First-principles data

| Crystal | Symmetry | Case | Method | Volume per atom [Å^3/atom] | measured |
|---|---|---|---|---|---|
| BaBrI | P3m1 | - | optB88-vdW | 45.7 | - |
| MnPtSn | P42/mmc | - | rev-vdW-DF2 | 20.1 | MnPtSn (F-43m): volume 20.47 Å³/atom (diffraction) |
| cubic CaSnO3 | - | - | rigid-ion Morse (force field) | 12.9 | volume 10.97 Å³/atom (diffraction) |
| Ti6VSiC4 | P-6m2 | - | PET-OMat-S (machine-learned potential) | 12.2 | - |
| PdMn | Pm-3m | at 10 GPa | DFT-PBE | 14.3 | PdMn (Pm-3m) at ambient pressure: volume 15.63 Å³/atom (diffraction) |
| LaY2LuO6 | Cm | under biaxial strain of -0.75% in the (100) plane | DFT-PBE | 14.4 | - |
| Mo4SeTe7 | Pm | under uniaxial strain of +1% in the [100] direction | PBE+D3(BJ) | 23.7 | - |
| HfZrSe4 | P4/nbm | - | MACE-MPA-0 (machine-learned potential) | 24.2 | - |